V3Al in Pm-3n was studied in DFT-LDA, where its N(E) within ~0.2 eV of E$_F$ equals 1.882 states/eV per atom and its highest spin magnetic moment among all atomic sites equals 0.000 Bohr magnetons.

Within AM05, ordered Hf$_{2.5}$Ti$_{0.5}$Fe$_2$Ni in I4/mmm, No. 139 is found to have a N(E) within ~0.4 eV of E$_F$ of 0.783 states/eV per atom.

Within SevenNet-l3i5 (machine-learned potential), Co1 Ni1 W2 in Pmm2, No. 25 (remark: without LO-TO splitting) is found to have a highest phonon wavenumber at q = 0 (without LO–TO splitting) of 281 cm^-1.

Within PET-MAD-S 1.6 (machine-learned potential), Be3 Cd3 Se1 Te5 in P3m1, No. 156 is found to have an average volume per atom of 27.8 Å3/atom.

Within GGA-PBEsol, La2 P1 in I4$_1$/amd, No. 141 (remark: without LO-TO splitting) is found to have a highest phonon wavenumber at q = 0 (without LO–TO splitting) of 267 cm^-1.

ordered Mg$_{0.25}$Cd$_{0.5}$Zn$_{0.25}$Se in Pm, No. 6 was studied in optB88-vdW, where its average volume per atom equals 27.2 Å3/atom.

WSe3 in Pm-3m (+2.4% biaxial strain in the (001) plane) was studied in r2SCAN meta-GGA (remark: doubtful), where its lowest zone-center optical phonon frequency (negative if imaginary) equals -102.7 cm^-1.

Within PET-MAD-S 1.6 (machine-learned potential), Ag1 Mo4 Ta1 W2 in P4/mmm, No. 123 is found to have an average volume per atom of 16.1 Å3/atom.

Within HSE06 hybrid DFT, Co2 Ga1 Ge1 in Fm$\bar{3}$m, No. 225 (+4.5% biaxial strain parallel to (001)) is found to have a calculated bandgap energy of 0.00 eV.

Ca1 O6 Pb1 Ti2 in Pmm2, No. 25 was studied in LC-ωPBE, where its calculated bandgap energy equals 9.20 eV.

Within CHGNet 0.3.0 (machine-learned potential), CsCl-type rhodium aluminide (-3% biaxial strain parallel to (110)) (remark: without LO-TO splitting) is found to have a highest phonon wavenumber at q = 0 (without LO–TO splitting) of 236 cm^-1.

Rh2CuSn in P4/mmm was studied in HSE06 hybrid DFT (remark: without LO-TO splitting), where its highest phonon wavenumber at q = 0 (without LO–TO splitting) equals 234 cm^-1.

C2 Rh1 Y1 in Amm2, No. 38 ([010] axis strained uniaxially by +2%) was studied in GGA-PBEsol, where its average volume per atom equals 13.0 Å3/atom.

Within rev-vdW-DF2, Ge1 Pb1 Se8 Sn2 in P2/m, No. 10 (+1.5% shear, axes [100] and [010]) is found to have a N(E) within ~0.4 eV of E$_F$ of 0.549 states/eV per atom.

Ba3 Lu2 Se6 in I4/mmm, No. 139 was studied in MACE-MPA-0 (machine-learned potential), where its elastic constant C$_{44}$ equals 6.02 GPa, its Voigt-Reuss-Hill Poisson ratio ν$_{VRH}$ equals 0.382, its isotropic aggregate V$_P$ equals 3.148 km/s, its transverse elastic wave velocity in the polycrystal equals 1.374 km/s and its Θ$_D$ (elastic) equals 143.2 K.

ordered Sc$_{0.5}$Al$_{0.25}$Ga$_{0.25}$N in C2/m, No. 12 (+1.2% biaxial strain parallel to (001)) was studied in GGA-PBEsol, where its static dielectric constant equals 41.2.

Within MACE-MPA-0 (machine-learned potential), Na2YAgI6 in R3 is found to have a polycrystalline shear modulus in the Voigt-Reuss-Hill approximation of 3.50 GPa, a polycrystalline Young's modulus (Hill) of 9.34 GPa, an elastic constant C$_{11}$ of 19.05 GPa, an elastic constant C$_{12}$ of 10.48 GPa, an elastic constant C$_{13}$ of 5.54 GPa and an elastic constant C$_{33}$ of 10.21 GPa.

As measured, unstrained Ag3PS4 (Pmn21) has a band gap of 2.43 eV (powder, diffuse reflectance). silver thiophosphate in Pmn2$_1$, No. 31 (+1% biaxial strain parallel to (100)) was studied in evGW0@r2SCAN, where its calculated smallest valence-to-conduction band gap at the same k-point equals 2.128 eV.

Al2 Ga1 Ir2 Ti3 Zn1 in Amm2, No. 38 was studied in r2SCAN meta-GGA, where its ΔE$_f$ equals -0.68 eV atom⁻¹.

As1 Be1 Cs2 P1 Rb2 in R3m, No. 160 (+2.25% biaxial strain parallel to (0001)) was studied in GGA-PBEsol, where its lowest zone-center optical phonon frequency (negative if imaginary) equals 29.14 cm^-1.

Cu1 In1 Ni1 in F$\bar{4}$3m, No. 216 (using the NiAuIn cell parameters) was studied in MS2, where its net spin moment equals 0.00 μB per atom.

Within HSE06 hybrid DFT, ordered Si$_{0.5}$Ge$_{0.5}$ in Amm2, No. 38 is found to have a lowest zone-center optical phonon frequency (negative if imaginary) of 76.43 cm^-1.

Fe1 Ga1 Pb1 in F$\bar{4}$3m, No. 216 was studied in r2SCAN-L (remark: not the ground state), where its ΔE$_f$ equals 0.28 eV atom⁻¹.

Within HSE06 hybrid DFT, Ba1 Nb2 O8 Ti1 in P$\bar{3}$m1, No. 164 is found to have a calculated bandgap energy of 4.54 eV.

Within GGA-PBEsol, B1 La1 N1 Pt1 in P4/nmm, No. 129 is found to have a lowest zone-center optical phonon frequency (negative if imaginary) of 63.33 cm^-1 and an e-ph resistivity at room temperature (I ∥ c) of 22.04 micro-ohm cm.

As measured, O8 Si1 Sn6 (P63mc) has a volume of 18.77 Å³/atom (diffraction). Within GGA-PBEsol, O8 Si1 Sn6 in F$\bar{4}$3m, No. 216 is found to have an average volume per atom of 18.2 Å3/atom.

Within HSE06 hybrid DFT, Cu1 Mg2 Ni1 in Fm$\bar{3}$m, No. 225 is found to have a N(E) within ~0.2 eV of E$_F$ of 0.317 states/eV per atom and a mean Fermi speed of 10.61 10⁵ m/s.

Within HSE12s, Cu1 In3 N2 S2 in P$\bar{4}$m2, No. 115 is found to have a calculated bandgap energy of 0.18 eV.

Within DFT-LDA, Bi1 Ga1 O4 in Cmmm, No. 65 (+4.5% shear, axes [100] and [001]) is found to have an E$_{strain}$ of 4.566 meV/atom and a shear stress τ of 2.781 GPa.

Within DFT-LDA, Hg1 N1 S1 Y1 in R$\bar{3}$m, No. 166 (remark: doubtful: it includes the strain energy of another functional's geometry) is found to have a ΔE$_f$ of -0.91 eV atom⁻¹.

Experiment gives Cr1 Ni1 P1 (Pnma) a net moment of 0.272 μB/atom (with 9.7% by weight of a second Cr1 Ni1 P1 phase, at 4.2 K, from an Arrott plot of magnetisation, on a polycrystal). Cr1 Ni1 P1 in P$\bar{6}$2m, No. 189 was studied in r2SCAN meta-GGA, where its net spin moment equals 1.01 μB per atom.

rock-salt aluminum nitride (+2.4% shear, axes [110] and [001]) was studied in MEAM (force field), where its E$_{strain}$ equals 4.175 meV/atom and its shear stress τ equals 6.525 GPa.